- Co7Ge2 (C2/m): r²SCAN modulus of elasticity in shear 75 GPa, E-modulus 198 GPa
- ZrSn₂O₄ (I4/mmm, No. 139): r²SCAN+rVV10 modulus of elasticity in shear 54 GPa, E-modulus 130 GPa
- magnesium tellurite (R-3, No. 148): r²SCAN modulus of elasticity in shear 21 GPa, E-modulus 50 GPa
- Th₂ZrNbSb₂ (Immm, No. 71): r²SCAN modulus of elasticity in shear 42 GPa, E-modulus 112 GPa
- rock-salt magnesium selenide: r²SCAN+rVV10 modulus of elasticity in shear 48 GPa, E-modulus 116 GPa
- AcCo₂Ni₃ (Pmma, No. 51): r²SCAN modulus of elasticity in shear 49 GPa, E-modulus 129 GPa
- ZrSnS₃ (Pnma, No. 62): r²SCAN modulus of elasticity in shear 16 GPa, E-modulus 40 GPa
- Cu₂MoO₄ (R-3, No. 148): r²SCAN+U+rVV10 modulus of elasticity in shear 12 GPa, E-modulus 31 GPa
- AgCd₂InS₄ (Pmn2₁, No. 31): r²SCAN+rVV10 modulus of elasticity in shear 15 GPa, E-modulus 41 GPa
- Zr₂NbMoN₄ (Pmn2₁, No. 31): r²SCAN modulus of elasticity in shear 179 GPa, E-modulus 445 GPa
- Zr₅C₄Sb (P6₃/mmc, No. 194): GGA-PBEsol modulus of elasticity in shear 119 GPa, E-modulus 296 GPa
- Nb₃Mn₂C (P4₁32, No. 213): r²SCAN modulus of elasticity in shear 97 GPa, E-modulus 245 GPa
- ErCoGe (P-62m, No. 189): r²SCAN modulus of elasticity in shear 66 GPa, E-modulus 163 GPa
- Ti3Si4 (Cmcm): r²SCAN modulus of elasticity in shear 85 GPa, E-modulus 212 GPa
- Mg₂GaSbN₄ (Pmn2₁, No. 31): r²SCAN modulus of elasticity in shear 75 GPa, E-modulus 191 GPa
- LuNiO₂ (P2₁/m, No. 11): r²SCAN+U modulus of elasticity in shear 45 GPa, E-modulus 123 GPa
- ScNbVMn₃ (P6₃mc, No. 186): r²SCAN modulus of elasticity in shear 65 GPa, E-modulus 136 GPa
- cubic pyrochlore Ca₂Os₂O₇: r²SCAN modulus of elasticity in shear 98 GPa, E-modulus 247 GPa
- BiCuSe₂ (P3m1, No. 156): r²SCAN+rVV10 modulus of elasticity in shear 24 GPa, E-modulus 64 GPa
- NaCdBi (F-43m, No. 216): r²SCAN+rVV10 modulus of elasticity in shear 17 GPa, E-modulus 44 GPa
- NbFe₂C₂ (P-1, No. 2): r²SCAN+rVV10 modulus of elasticity in shear 81 GPa, E-modulus 208 GPa
- AgSbO₂(OH)₂ (P2₁/c, No. 14): r²SCAN+rVV10 modulus of elasticity in shear 43 GPa, E-modulus 112 GPa
- Cs2TlMnBr3Cl3 (I4/mmm): r²SCAN+rVV10 modulus of elasticity in shear 11 GPa, E-modulus 29 GPa
- Ti6MnSn2 (P-62m): r²SCAN modulus of elasticity in shear 57 GPa, E-modulus 147 GPa
- Li₄Ni₃Mn₃Nb₂O₁₆ (P1, No. 1): r²SCAN+U modulus of elasticity in shear 63 GPa, E-modulus 160 GPa
- Fe2Ga3 (P-3m1): r²SCAN modulus of elasticity in shear 60 GPa, E-modulus 152 GPa
- CoPd7Si4 (P-62m): r²SCAN modulus of elasticity in shear 52 GPa, E-modulus 142 GPa
- Co₂MnO₅(OH) (Pmn2₁, No. 31): r²SCAN modulus of elasticity in shear 145 GPa, E-modulus 358 GPa
- strontium carbonate (P6₃/mmc, No. 194): r²SCAN modulus of elasticity in shear 12 GPa, E-modulus 33 GPa; vs experiment: SrCO3 (Pnma): shear modulus = 31 GPa (Brillouin scattering)
- Cr₃Co₂₇Pt₁₀ (P-6m2, No. 187): r²SCAN modulus of elasticity in shear 94 GPa, E-modulus 245 GPa
- BiZn₂Mn₂AlTe₄ (R3m, No. 160): r²SCAN+rVV10 modulus of elasticity in shear 18 GPa, E-modulus 48 GPa
- Mn2O(PO4) (C2/c): r²SCAN+U modulus of elasticity in shear 64 GPa, E-modulus 166 GPa